Ce5Ga3 (I4/mcm): calculated and measured properties

Volume. Calculations give 26.42 Å³/atom with r²SCAN. Measurements give 26.94 Å³/atom (diffraction).